NbNi6Ta [Cmmm, #65] / optPBE-vdW / density of states within about 0.4 eV of the Fermi level 0.481 states/eV per atom
CoO2Pt [R-3m, #166] / rev-vdW-DF2 / density of states within about 0.4 eV of the Fermi level 0.286 states/eV per atom
trigonal cesium antimony chloride [P-3m1, #164], Ge_Sb, 1 in 4 / DD-r²SCANH / calculated widest gap near the Fermi level 2.020 eV / calculated gap between filled and empty levels 0.000 eV; vs measured: undoped Cs3Sb2Cl9 (P-3m1): optical gap 2.96 eV (powder, absorption edge)
Ni3PtS4 [Fmmm, #69] / PBEsol+DMFT / largest lasting moment of a d shell in the paramagnet 0.329 μB / largest instantaneous moment of a d shell 1.044 μB / mass enhancement of the quasiparticles 1.596
In2SeTe [P-3m1, #164] / GW (G₀W₀@r²SCAN) / calculated widest gap near the Fermi level 0.864 eV / calculated gap between filled and empty levels 0.864 eV
Fe3Ni2Pt4 [Imm2] / r2SCAN / density of states within about 0.4 eV of the Fermi level 0.602 states/eV per atom / spin polarisation near the Fermi level -50.04 % / largest spin moment on one atom 3.221 μB
Ga2Al3N5 [R3m], neutral N vacancy (site 3 of 5), 40-atom cell / optB88-vdW (remark: doubtful) / net spin moment of the cell 0.121 μB / largest spin moment on one atom 0.016 μB
Ba2CuO3 [Immm] / PBEsol+DMFT / largest lasting moment of a d shell in the paramagnet 0.052 μB / largest instantaneous moment of a d shell 0.689 μB
MnCoPtGa [F-43m], (110) surface, 6.3 Å film / HSEsol / density of states within about 0.2 eV of the Fermi level 0.386 states/eV per atom / spin polarisation near the Fermi level -13.44 % / largest spin moment on one atom 4.259 μB
Bi2BrIO2 [P4mm, #99], sheet, 1 layer / HSE06+D3(BJ) / calculated band gap 2.31 eV; vs measured: bulk Bi2BrIO2 (alloy, P4/nmm): band gap 1.81 eV (diffuse-reflectance absorption edge)
AlGa3In2P6 [Pm, #6] / DD-r²SCANH / calculated widest gap near the Fermi level 2.189 eV / calculated gap between filled and empty levels 2.189 eV
α-sodium metavanadate / HISS / calculated smallest direct gap 5.807 eV; vs measured: band gap 3.1 eV (powder, 295 K, diffuse reflectance)